Mn3Sn (P63/mmc) by revPBE+D3 -> longitudinal sound speed cl 4.98 km/s, shear wave velocity 2.74 km/s, θ_Debye 375 K
alpha-divanadium carbide by revPBE -> longitudinal sound speed cl 8.29 km/s, shear wave velocity 4.54 km/s, θ_Debye 675 K; vs measured: V2C (phase not stated): Debye temperature 490 K (calorimetric, low-temperature specific heat)
rock-salt LiCl (Fm-3m) by vdW-DF3-opt2 -> longitudinal sound speed cl 5.64 km/s, shear wave velocity 3.38 km/s, θ_Debye 438 K; vs measured: longitudinal speed of sound 5.26 km/s (298 K), transverse speed of sound 3.052 km/s (rock salt, 295 K, Hill average of single-crystal constants, ultrasonic pulse), Debye temperature 422 K (calorimetric, limit T to 0 K)
La3Se4 (I-43d) by revPBE -> longitudinal sound speed cl 3.64 km/s, shear wave velocity 1.74 km/s, θ_Debye 193 K; vs measured: Debye temperature 201 K (calorimetric, low-temperature heat capacity)
rock-salt potassium bromide by rev-vdW-DF2 -> longitudinal sound speed cl 3.15 km/s, shear wave velocity 1.77 km/s, θ_Debye 170 K; vs measured: longitudinal speed of sound 3.08 km/s (at 298 K), transverse speed of sound 1.695 km/s (isotropic speed), Debye temperature 174 K (calorimetric, limit T to 0 K)
monoclinic copper germanium sulfide by revPBE -> longitudinal sound speed cl 5.05 km/s, shear wave velocity 2.76 km/s, θ_Debye 338 K; vs measured: longitudinal speed of sound 5.66 km/s (298 K, ultrasonic), Debye temperature 254 K (300 K)
spinel LiTi2O4 (Fd-3m) by r²SCAN -> longitudinal sound speed cl 8.01 km/s
ytterbium (Fm-3m) by vdW-DF3-opt2 -> longitudinal sound speed cl 2.03 km/s, shear wave velocity 1.12 km/s, θ_Debye 101 K; vs measured: Yb (fcc, Fm-3m): longitudinal speed of sound 1820 m/s; Yb (phase not stated): Debye temperature 120 K (low temperature limit)
hcp technetium by OFR2 -> longitudinal sound speed cl 6.64 km/s, shear wave velocity 3.48 km/s, θ_Debye 479 K; vs measured: longitudinal speed of sound 6220 m/s (hcp, polycrystal, 298 K), transverse speed of sound 3270 m/s (hcp, polycrystal, 298 K), Debye temperature 411 K (A3)
cubic perovskite barium iridate by revTPSS -> longitudinal sound speed cl 5.42 km/s, shear wave velocity 2.82 km/s, θ_Debye 400 K; vs measured: BaIrO3 (3C): Debye temperature 335 K (calorimetric, low-temperature specific heat)
211 MAX phase vanadium aluminum carbide by rev-vdW-DF2 -> longitudinal sound speed cl 8.50 km/s, shear wave velocity 5.23 km/s, θ_Debye 752 K; vs measured: longitudinal speed of sound 7.989 km/s (polycrystal, ultrasonic speeds of sound), transverse speed of sound 4.913 km/s (211 MAX phase), Debye temperature 696 K (polycrystal, from elastic constants, ultrasonic speeds of sound)
yttrium nickel borocarbide (I4/mmm) by r²SCAN+D4 -> longitudinal sound speed cl 7.05 km/s, shear wave velocity 3.66 km/s, θ_Debye 549 K; vs measured: Debye temperature 525 K (300 K, from elastic constants, RVS)
AuYGe (P63mc) by GGA-PBEsol -> longitudinal sound speed cl 4.23 km/s, shear wave velocity 2.32 km/s, θ_Debye 282 K; vs measured: Debye temperature 289 K (calorimetric, T^3 term of the low-temperature specific heat)
Rh2GdSi2 (I4/mmm) by rVV10 -> longitudinal sound speed cl 5.63 km/s, shear wave velocity 3.23 km/s, θ_Debye 414 K
trirutile-type nickel tantalate by optB86b-vdW -> longitudinal sound speed cl 6.09 km/s, shear wave velocity 3.19 km/s, θ_Debye 461 K
tetradymite-type Sb2Te2Se (R-3m) by r²SCAN+rVV10 -> longitudinal sound speed cl 3.05 km/s, shear wave velocity 1.80 km/s, θ_Debye 181 K